Compound; Space group; Case; Method; Remark; Result; lab value
As1 Bi1 N2 Sr6; Fm3̄m, #225; -; DFT-PBEsol; doubtful: the gap is so narrow that the bands may be inverted; hole mass (harmonic mean over directions) 0.146 m_e; -
chrysene (C₁₈H₁₂); -; -; rVV10; -; volume 9.2 Å³/atom; volume = 9.49 Å³/atom (125 K, diffraction)
Cu1 Pb1 Sc1; P6̄2m, #189; -; DFT-PBEsol; -; density of states within about 0.2 eV of the Fermi level 0.209 states/eV per atom; -
C₇H₅Br₂NO₂; P1̄, #2; -1% uniaxial strain along [010]; DFT (LDA); -; calculated smallest direct gap 2.753 eV; -
Co4 Si5 V1; P3m1, #156; -; DFT-r2SCAN; -; volume 12.7 Å³/atom; -
C6 Si3 Ta2 Ti1; P3m1, #156; +2% biaxial strain in the (11-20) plane; HSEsol; -; "energy relative to the unstrained cell 12.62 meV/atom; mean in-plane stress, positive in tension 8.626 GPa"; -
Ag1 Ti1 Zn2; Fm3̄m, #225; -; MS2; -; calculated band gap 0.00 eV; -
Cd1 O7 Si2 Ti1; C2, #5; -; DFT-r2SCAN; -; volume 11.4 Å³/atom; -